At the PET-OMAD-S (machine-learned potential) level, Hf2W3VC6 in P3m1 (remark: without LO-TO splitting) shows an ω_max(Γ) of 723 cm^-1.
At the r2SCAN meta-GGA level, IrNiGeSi in #31 shows an electron-phonon coupling parameter of 0.402 and an electronic mean free path at T = 300 K of 5.922 nm.
At the DFT-LDA level, AuGaTe2 in #122 shows an E_form of -0.20 eV atom⁻¹.
According to PET-MAD-S 1.6 (machine-learned potential), HgZn5S6 in #21 has a Voigt–Reuss–Hill shear modulus of 28.52 GPa, a VRH Young's modulus of 75.48 GPa, a ν_H of 0.323, a longitudinal acoustic velocity (polycrystalline average) of 4.749 km/s, a v_t (polycrystal) of 2.426 km/s and a Debye temperature from elastic wave velocities of 295.4 K.
According to PET-MAD-S 1.6 (machine-learned potential), BaZnGaSi2 in #119 has an E_form of -0.34 eV atom⁻¹.
According to r2SCAN meta-GGA, Ag3PS4 in Pmn21 has a cell volume per atom of 21.5 Å3/atom. Experimentally, Ag3PS4 (Pmn21) has a volume of 21.32 Å³/atom (diffraction).
At the PBEsol on HSE06 bands with spin–orbit coupling level, AlSiS in R-3m (+0.75% biaxial strain in the (0001) plane) shows an average electron mobility μ_e parallel to the strain plane at 300 K of 64.31 cm2/V·s, a p-type carrier mobility at 300 K (orientational average) of 88.95 cm2/V·s and a mean mobility of holes parallel to the strained plane at 300 K of 133.4 cm2/V·s.
At the PET-OMAD-S (machine-learned potential) level, RuB in #109 shows a cell volume per atom of 10.0 Å3/atom.
According to r2SCAN meta-GGA, Ca2RhPt3 in #166 (sheared by +2.25% between the [1-100] and [0001] axes) has a DOS near E_F (about ±0.2 eV) of 0.378 states/eV per atom, a total energy per atom referenced to zero strain of 1.883 meV per atom and a shear stress of 1.455 GPa.
At the DFT (PBEsol) level, MgHfF6 in C2/m shows a frequency of the lowest Γ-point optical mode (negative values denote imaginary frequencies) of 23.56 cm^-1, a mean electronic dielectric constant ε_∞ of 2.008 and a directionally averaged long-wavelength refractive index of 1.417.
At the r2SCAN meta-GGA level, W2IrNiCu2Al2 in P-4m2 (on the lattice of Ti2IrNiCu2Al2) shows a mean distance to the closest neighbouring atom of 2.573 Å and an average nearest-neighbor distance at the 14-coordinate W site of 2.766 Å.
At the DFT (PBEsol) level, CsRb4ICl4 in #44 shows a Voigt–Reuss–Hill shear modulus of 7.06 GPa, a VRH Young's modulus of 18.19 GPa, a maximum phonon frequency at Γ (simulation cell) of 144.4 cm^-1, a mixing energy relative to CsRb4I5 and CsRb4Cl5 in the Immm structure of 15.11 meV per atom, a ν_H of 0.287 and a longitudinal acoustic velocity (polycrystalline average) of 2.734 km/s.
According to DFT (PBEsol), Y2ZrC2N in C2/m has a K_0 of 173 GPa.
At the HSE06 hybrid DFT level, Hf3SnO8 in #12 shows a mass per unit volume of 8.688 g/cm^3, a mean distance to the closest neighbouring atom of 2.073 Å, a cell length a of 9.637 Å, a cell parameter along the b axis of 6.435 Å, a c lattice constant of 4.821 Å and a lattice angle β of the conventional cell of 90.32 deg.
At the DFT-LDA level, AgAlSnSe4 in #82 shows an E_form of -0.46 eV atom⁻¹.
According to AM05, La2Rh2AlSi in #99 (cell parameters taken from La2Co2AlSi) has a DOS near E_F (about ±0.2 eV) of 0.436 states/eV per atom.